r2SCAN meta-GGA gives zinc replacing silicon in Ni2GeSi [P2_1/m] (1 of 8 replaced) a density of states within about 0.4 eV of the Fermi level of 0.274 states/eV per atom.

DFT (PBEsol) predicts that titanite-type MnSi2O5 has a lattice constant a of 6.470 Å, a lattice constant b of 8.092 Å and a lattice constant c of 6.636 Å. Measurements on MnSi2O5 (C2/c) find a = 6.332, b = 8.161, c = 6.583 Å (single crystal, 293 K, single-crystal X-ray diffraction, on the paper's own axes).

HSE06@PBE predicts that a neutral O vacancy (site 1 of 4) in Lu2Si4TaNbO16 [P-4m2] (24-atom cell) (remark: doubtful) has a calculated widest gap near the Fermi level of 2.170 eV.

DFT (PBEsol) gives PdPt5ZnAl [I2_12_12_1] a density of 16.83 g/cm³, a mean distance to the nearest neighbour of 2.722 Å, a lattice constant a of 5.478 Å, a lattice constant b of 5.478 Å, a lattice constant c of 15.44 Å and a mean distance from Pt to its 12 nearest neighbours of 2.736 Å.

DFT (PBEsol) predicts that Sn3SiC4 [P-43m] has a hole mass (harmonic mean over directions) of 0.500 m_e, a shear modulus (Hill average) of 101.9 GPa, a Young's modulus (Hill average) of 250.5 GPa, a highest zone-centre vibration of the computed cell of 691.4 cm⁻¹, an energy of mixing from SiC and SnC in the F-43m structure of 61.16 meV/atom and a Poisson's ratio (Hill average) of 0.229.

DFT (PBE) gives an ultrathin sheet of ZrSeTe [P3m1] (N = 4 layers) (remark: doubtful) a work function of 4.90 eV.

DFT-LDA predicts that Rb3Ge3BrCl2I6 [Cm] has a volume of 34.4 Å³ per atom.

DFT (PBE) predicts that a (100)-oriented surface of HfZrCN [Pmn2_1] (d_slab = 6.4 Å) has a surface energy of 2.65 J/m².

GLLB-SC gives BN [P-6m2] (remark: doubtful) a hole mass (harmonic mean over directions) of 1.506 m_e.

r2SCAN meta-GGA predicts that a (100)-oriented surface of GaAlAs2 [Pmn2_1] (d_slab = 6.1 Å) has an ionization energy of 5.47 eV.

rSCAN predicts that B20 CoSi [P213] has a calculated band gap of 0.00 eV.

DFT (PBEsol) gives a (110)-oriented surface of galena (lead sulfide) (d_slab = 16.7 Å) a calculated smallest direct gap of 0.801 eV. Measurements on bulk PbS (rocksalt, Fm-3m) find a smallest direct gap of 0.41 eV (300 K).